First-principles data

Cd2Zn2SeS3 in C2
functional: r²SCAN+rVV10
modulus of elasticity in shear: 23 GPa
modulus of elasticity: 63 GPa

Hf2TcAl in P4/mmm
functional: isotropic Eliashberg theory in r²SCAN
isotropic Eliashberg T$_{c}$: 0.0 K

dihafnium silicide (Hf$_{2}$Si) in I4/mcm, no. 140
functional: the RPA on formation and cohesion (on r²SCAN's orbitals)
RPA-calculated E$_{form}$: -0.71 eV/atom
atomisation energy per atom within the random phase approximation (RPA): 6.42 eV/atom
measured: formation enthalpy = -190 kJ/mol (298 K)

alpha-trimagnesium dibismuthide in P$\bar{3}$m1, no. 164
functional: r²SCAN+rVV10
formation energy: -0.31 eV/atom
measured: formation enthalpy = -36.5 kcal/mol, or -0.317 eV/atom

In3Al5O12 in Ia-3d
functional: r²SCAN with independent particles and HSE06's gap
Abbe's number: 43.4
variation of the optical absorption onset with polarisation: 0.00 eV
ε$_{∞}$ (IPA): 3.40
theoretical maximum solar cell efficiency for a film 500 nm thick: 0.0 %
absorption coefficient at 589 nm: 0.00 per μm

TiInN$_{2}$ in R$\bar{3}$m, no. 166, (11$\bar{2}$3) facet
functional: PBEsol
surface energy: 0.35 J/m^2

Gd3AsO7 in Pnma
functional: r2SCAN
remark: without LO-TO splitting
highest-frequency Γ mode without LO–TO splitting: 728 1/cm

Cu2CdSiSe4 in Pmn21
functional: AMSET without the carriers' screening of phonons (r²SCAN's bands fitted to HSE06's, with spin-orbit coupling)
POP share of the total hole scattering rate at 600 K (pure crystal): 97 %
best-to-worst-axis S²σ ratio at 600 K from AMSET, at the hole concentration that maximises the best-axis S²σ: 4.1
maximum p-type power factor along the best axis at 600 K from AMSET: 18.3 μW/(cm K²)
p-type conductivity at p = 10¹⁹ cm⁻³ and 600 K (AMSET): 18 S/cm
hole drift mobility μ computed using AMSET at a carrier density of 10¹⁹ cm⁻³ and 600 K: 12 cm²/Vs

InPtNd in P$\bar{6}$2m, no. 189
functional: r2SCAN
formation energy: -1.09 eV/atom

MgSc$_{2}$N in Pmmn, no. 59
functional: r2SCAN
crystal density: 3.06 g/cc
energy above the convex hull of competing phases: 33 meV/atom
E$_{coh}$ per atom: 4.72 eV/atom
DOS at the Fermi level: 0.44 per eV per atom

layered perovskite Ti$_{2}$Ca$_{3}$O$_{7}$
functional: HSE06
calculated band gap: 4.08 eV
measured: band gap = 3.94 eV (single crystal, 300 K, optical absorption)

SnBeSb$_{2}$ in I$\bar{4}$2d, no. 122, temperature: 300, mass of: Be, mass: 24.3
functional: Boltzmann equation in r²SCAN+rVV10, with Be's mass set to 24.3
directionally averaged κ$_{L}$ at 300 K from the r2SCAN phonon BTE with one element's mass altered: 18.39 W m⁻¹ K⁻¹
lattice thermal conductivity along the most conductive direction at 300 K (BTE, r2SCAN, atomic mass of one element changed): 19.12 W m⁻¹ K⁻¹
smallest principal component of the lattice thermal conductivity tensor at 300 K from the Boltzmann transport equation with r²SCAN and a modified mass for one element: 16.94 W m⁻¹ K⁻¹
lattice thermal conductivity anisotropy κ$_{max}$/κ$_{min}$ at 300 K with one element's mass changed (BTE, r2SCAN): 1.13
direction-averaged κ$_{L}$ at 300 K without isotope scattering (r2SCAN phonon BTE, modified atomic mass for one element): 18.96 W m⁻¹ K⁻¹
average frequency-normalised phonon broadening at 300 K from Boltzmann transport in r2SCAN with a modified mass for one element: 0.43 %

hafnium zirconate (HfZrO$_{4}$) in P$\bar{1}$, no. 2, (1$\bar{1}$1) facet
functional: r2SCAN
ionization energy: 6.87 eV

calcium ferrite-type strontium indium oxide
functional: r2SCAN
crystal density: 6.81 g/cc
energy above the convex hull of competing phases: -65 meV/atom
E$_{coh}$ per atom: 4.81 eV/atom

Mo$_{3}$Nb$_{4}$Ti in Pmmm, no. 47
functional: PBEsol
phonon contribution to the resistivity at T = 300 K along the best-conducting axis: 13.02 micro-ohm cm
ratio of the largest to the smallest principal resistivity: 1.73
electron-phonon resistivity at 77 K in the Ziman approximation: 2.25 micro-ohm cm
phonon-limited TCR at 300 K: 0.370 % per K
Drude relaxation time at 300 K: 7.5 fs
PBEsol plasma energy: 6.18 eV

Sn$_{2}$Zn$_{2}$SbP$_{3}$ in C2, no. 5
functional: phonons at Γ and the response to a field (r²SCAN+rVV10)
zero-frequency dielectric constant ε(0) given to AMSET: 14.5
effective polar-mode energy E$_{po}$: 37 meV

Sc2IrZn in Fm-3m
functional: r2SCAN
formation energy: -0.78 eV/atom

SnFeLaCaO$_{6}$ in Pc, no. 7
functional: r²SCAN+U
formation energy: -2.69 eV/atom

In$_{2}$GeS in I$\bar{4}$2d, no. 122
functional: r²SCAN, on the structure from r²SCANh
ion-clamped dielectric constant from the r2SCAN meta-GGA: 12.01

Ti$_{4}$Tl$_{2}$O$_{9}$ in C2/m, no. 12, (100) facet
functional: r2SCAN
surface energy: 0.13 J/m^2

Sc5N4 in I4/m
functional: r2SCAN
crystal density: 4.04 g/cc
energy above the convex hull of competing phases: 14 meV/atom
E$_{coh}$ per atom: 6.31 eV/atom
DOS at the Fermi level: 0.22 per eV per atom

ZnMg$_{4}$Se$_{5}$ in Cmc2$_{1}$, no. 36
functional: a fit to the RPA's screening (on r²SCAN's bands)
range-separation parameter: 1.15 Å⁻¹

Ru$_{4}$Mn$_{2}$BaO$_{11}$ in C2/c, no. 15
functional: r2SCAN
modulus of elasticity in shear: 77 GPa
modulus of elasticity: 202 GPa

TaWSe4 in P-6m2
functional: optB86b-vdW
net magnetic moment μ: 0.00 Bohr magnetons per atom

strontium gallate (SrGa$_{2}$O$_{4}$) in P6$_{3}$, no. 173
functional: r²SCANh
cell volume per atom: 14.3 Å³ per atom
measured: SrGa2O4 (P21/c): volume = 14.42 Å³/atom (diffraction)

alpha-quartz-type beryllium difluoride
functional: r²SCAN0, of the electrons alone, at long wavelengths
linear birefringence: 0.003
index of refraction (n): 1.321
measured: BeF2 (amorphous): refractive index = 1.3 (at 1-1.5 um wavelength)

Al$_{2}$Re in Fddd, no. 70
functional: r2SCAN
remark: the magnetic order is undecided
net magnetic moment μ: 0.17 Bohr magnetons per atom

Zr$_{2}$BS in R$\bar{3}$m, no. 166
functional: r2SCAN
spin polarization of the current (negative for minority spin): 0.00 %
minimum directional plasma frequency: 2.91 eV
maximum plasma frequency over all directions: 5.67 eV
resistivity–mean free path product: 14.4 10⁻¹⁶ Ω m²
resistivity × electron MFP, best axis: 10.9 10⁻¹⁶ Ω m²
ρ$_{0λ}$ along the worst transport axis: 39.9 10⁻¹⁶ Ω m²

FeGa2Se4 in P-42m
functional: r2SCAN
net magnetic moment μ: 0.00 Bohr magnetons per atom

Pd$_{5}$Te in C2/m, no. 12
functional: r²SCAN+rVV10
plasma energy along the a direction: 4.20 eV
plasma energy along the b direction: 3.94 eV
c-axis plasma frequency: 4.44 eV
maximum plasma frequency over all directions: 4.44 eV

LiKS in P6$_{3}$/mmc, no. 194
functional: r2SCAN
formation energy: -1.38 eV/atom

ZnCuRaF$_{7}$ in P2$_{1}$/c, no. 14
functional: r²SCAN+U
phonon mean free path at 50% cumulative lattice thermal conductivity at 300 K (BTE, r2SCAN+U): 36.4 nm
4-phonon to total scattering rate ratio τ$_{4ph}$⁻¹/τ$_{tot}$⁻¹ for heat-carrying modes (phonon BTE, r2SCAN+U, 300 K): 6.3 %